r²SCAN predicts that tetragonal GaAl₂As₃ [#119] has a bulk modulus B0 of 75 GPa.
r²SCAN gives CuAlTi2O6 [R3] (+1.2% biaxial strain in the (0001) plane) (remark: without LO-TO splitting) a top zone-centre optical mode of 711 cm-1.
PET-OMAD-S (machine-learned potential) predicts that monoclinic TiNbGe₂Si₂ [#5] has a Voigt–Reuss–Hill shear modulus of 104.7 GPa and an aggregate Young's modulus Y (VRH) of 251.7 GPa.
MACE-MPA-0 (machine-learned potential) predicts that monoclinic Hf₄AuCu [#12] (biaxial ε∥ = -2%, (001) plane) has a volume of 19 A^3/atom.
GGA-PBEsol predicts that hexagonal Cu₃S₂Se [#187] has a formation energy of -0.2 eV/atom.
GGA-PBE gives Ca3ZnO4 [R-3m] a static dielectric constant κ of 26.
GGA-PBEsol predicts that trigonal Pd₄Cu₅Sn₃ [#156] has a formation energy of -0.3 eV/atom.
PW91 gives rhombohedral Si₅C₃Ge₂ [#160] (under +1.12% shear between [0001] and [11̄00]) a theoretical VBM–CBM gap of 0.0 eV.
GGA-PBEsol gives hexagonal Mn₂IrCoGe₂ [#187] (biaxial ε∥ = +1%, (0001) plane) a DOS within ~0.2 eV of EF of 0.718 states/eV per atom, a spin polarization near the Fermi level of -3.81 %, a largest atomic spin magnetic moment of 2.700 μB, an elastic strain energy of 3.732 meV/atom and a mean in-plane stress (negative in compression) of 4.368 GPa.
GGA-PBEsol gives MgInAlO4 [R3m] a volume of 11 A^3/atom.
LDA predicts that WTi2VO8 [Pm] (remark: doubtful: it includes the strain energy of another functional's geometry) has a formation energy of -3.1 eV/atom.
LDA predicts that a sheet of MoTe2 (+2.4% biaxial strain in its plane) has an electron affinity χ of 4.2 eV.
GFN1-xTB (tight binding) predicts that W3MoSe8 [Imm2] (-0.8% biaxial strain in the (010) plane) has a volume of 19 A^3/atom.
PET-MAD-S 1.6 (machine-learned potential) gives cubic perovskite SrTiO₃ a softest optical mode frequency at q = 0 (negative if unstable) of -67.42 cm-1.
PET-OMat-S (machine-learned potential) gives tetragonal CuO [#131] a softest optical mode frequency at q = 0 (negative if unstable) of 165.6 cm-1.
LDA gives VSn3S8 [P2/m] (+1.5% uniaxial strain along [100], other dimensions held) a DOS within ~0.4 eV of EF of 0.357 states/eV per atom, a spin polarization near the Fermi level of 36.41 % and a largest atomic spin magnetic moment of 0.698 μB.
HSE predicts that RbKCl2 [P4/mmm] (+1.5% uniaxial strain along [100], other dimensions held) has a theoretical minimum vertical band gap of 6.141 eV.
SevenNet-0 (machine-learned potential) predicts that trigonal LaYAl₂O₆ [#164] has an elastic stiffness constant C44 of 106.6 GPa, a Hill-averaged Poisson ratio of 0.355, a polycrystalline longitudinal sound velocity of 6.803 km/s, a S-wave velocity of the polycrystalline material of 3.228 km/s and an elastic Debye temperature θD of 460.7 K.
PBE+U predicts that Gd4Ni3C5 [C2/m] has a largest atomic spin magnetic moment of 6.930 μB.
GGA-PBE predicts that tetragonal Sr₂HfTiO₆ [#83] has a cell length a of 5.667 Å, a c of 4.086 Å, a calculated density of 6.297 g/cm^3 and a mean NN distance of 2.132 Å.
GGA-PBE predicts that Pr11Cr4In9 [Cmmm] has a cell length a of 15.10 Å, a unit-cell parameter b of 22.64 Å and a c of 3.892 Å.
HSE predicts that a 2D form of SnBi₂Se₂Te₂ (remark: doubtful) has an ionization energy of 4.9 eV.
When NaCl (Fm-3m) is measured, the band gap is 8.5 eV (NaCl type). HSE06@PBE gives rock-salt NaCl [Fm-3m] a theoretical VBM–CBM gap of 6.3 eV.
HSE gives a sheet of MoSe2 an electron affinity χ of 3.8 eV.
GGA-PBEsol gives trigonal Hf₃CN₂ [#164] (biaxial ε∥ = -1.6%, (0001) plane) a theoretical VBM–CBM gap of 0.0 eV.
Experimentally, In2O3 (Ia-3) has an electron mass of 0.3 m_e (density-of-states). GGA-PBEsol gives trigonal In₂O₃ [#164] an average electron effective mass of 0.12 m0.
GGA-PBEsol predicts that tetragonal Ba₂TiRuO₆ [#123] (biaxial ε∥ = -0.5%, (001) plane) has a theoretical VBM–CBM gap of 0.0 eV.
As measured, SnSe2 (P-3m1) has a volume of 25.64 Å³/atom (diffraction). rev-vdW-DF2 gives CdI2-type SnSe₂ a volume of 27 A^3/atom.
r²SCAN gives monoclinic CuNi₃Fe₈O₁₆ [#5] a net magnetic moment μ of 0.0 μB per atom.
r2SCAN+rVV10 predicts that TiAsCl [P3m1] has a volume of 21 A^3/atom.
MS2 predicts that PtHg2 [P4/mmm] has a DOS within ~0.2 eV of EF of 0.323 states/eV per atom and an avg. Fermi velocity vF of 9.456 10⁵ m/s.
HSE06@PBE predicts that orthorhombic AgTlTe [#62] (biaxial ε∥ = -0.8%, (001) plane) has a theoretical VBM–CBM gap of 1.1 eV.